Simulation summary

Calculations on SrBi3 (Pm-3m) with rSCAN (remark: doubtful) yield a density of states within about 0.2 eV of the Fermi level of 0.479 states/eV per atom and a mean Fermi velocity of 9.536 10⁵ m/s.
With DFT (r2SCAN), we obtain for trigonal SrMn2As2 (P-3m1) (remark: not the ground state) a density of states within about 0.2 eV of the Fermi level of 0.850 states/eV per atom, a spin polarisation near the Fermi level of -41.69 % and a largest spin moment on one atom of 3.234 μB. In the lab, SrMn2As2 (trigonal CaAl2Si2-type, P-3m1) shows an ordered moment of 3.6 μB (for Mn, neutron diffraction).
Calculations on cubic Ni2CuSn (Fm-3m) (+2.4% uniaxial strain along [111], other dimensions held) with WC yield a density of states within about 0.2 eV of the Fermi level of 0.584 states/eV per atom and a mean Fermi velocity of 5.839 10⁵ m/s.
With DFT-PBE, we obtain for orthorhombic CdZr2NiIn (Cmmm) a density of states within about 0.2 eV of the Fermi level of 0.613 states/eV per atom.
Calculations on L12 AgAu3 (+1.5% biaxial strain in the (001) plane) with PBE+SOC yield a density of states within about 0.2 eV of the Fermi level of 0.272 states/eV per atom, a mean Fermi velocity of 9.344 10⁵ m/s, an energy relative to the unstrained cell of 2.666 meV/atom and a mean in-plane stress, positive in tension of 1.396 GPa.
Calculations on SnZn2SeTe2 (P-3m1) with DFT-PBEsol yield a density of states within about 0.2 eV of the Fermi level of 0.198 states/eV per atom.
With AM05, we obtain for CuRu (Pm-3m) (on the lattice of TiRu) a density of states within about 0.2 eV of the Fermi level of 1.481 states/eV per atom, a mean Fermi velocity of 3.319 10⁵ m/s and a largest spin moment on one atom of 0.000 μB.
With DFT-PBE, we obtain for an isolated sheet of VSe2 (on the lattice of NbSe2) (remark: doubtful) a density of states within about 0.2 eV of the Fermi level of 0.479 states/eV per atom and a spin polarisation near the Fermi level of 57.27 %.